Calculated properties

When BaAs2B2O7 [R32] is calculated with OFR2 (remark: doubtful: it includes the strain energy of another functional's geometry), the energy of formation is -2.1 eV/atom.

We ran DFT-r2SCAN on AgZnHgI5 [P1] and found that its energy of formation is -0.6 eV/atom.

When MgS [F-43m] is calculated with OFR2, the energy of formation is -1.5 eV/atom. In the lab, MgS (Fm-3m) shows a formation enthalpy of -347 kJ/mol (298 K).

When RhAlF6 [R-3] is calculated with SCAN+rVV10 (remark: doubtful: it includes the strain energy of another functional's geometry), the energy of formation is -2.9 eV/atom.

When PdPtZn10 [C2/m] is calculated with DFT-PBEsol, the energy of formation is -0.2 eV/atom.

When barium tritelluride [C2/m] is calculated with PBEsol+SOC (remark: doubtful: it includes the strain energy of another functional's geometry), the energy of formation is -0.8 eV/atom.

When Mg2Y3Zn [P-3m1] is calculated with DFT-PBEsol, the energy of formation is -0.2 eV/atom.

We ran PET-MAD-S 1.6 (machine-learned potential) on KTlPb2Cl6 [R3] and found that its energy of formation is -1.5 eV/atom.

We ran PET-OMat-S+D3(BJ) (machine-learned potential) on Sr3Mg3N2Sb2 [Fmmm] and found that its energy of formation is -0.8 eV/atom.

When Li2SrOsO6 [Fm-3m] is calculated with DFT-PBEsol, the energy of formation is -1.5 eV/atom.

When Cu2ZnAsS4 [I-42m] is calculated with WC (remark: doubtful: it includes the strain energy of another functional's geometry), the energy of formation is -0.3 eV/atom.

We ran DFT-HSE06 on ordered Cs2SiAs1.5P0.5 [Cm] and found that its energy of formation is -0.5 eV/atom.

When Ti2Ga [Cmcm] is calculated with PET-MAD-S 1.6 (machine-learned potential), the energy of formation is -0.4 eV/atom. In the lab, Ti2Ga (P63/mmc) shows a formation enthalpy of -117 kJ/mol, or -0.4042 eV/atom (powder, 298 K, direct synthesis calorimetry).

When CdGa4As4Te [R3m] is calculated with DFT-r2SCAN, the energy of formation is -0.4 eV/atom.

We ran DFT-r2SCAN on CaLiSb [I4/mmm] and found that its energy of formation is -0.9 eV/atom.

We ran DFT-PBEsol on MoAuZn [P4mm] and found that its energy of formation is 0.1 eV/atom.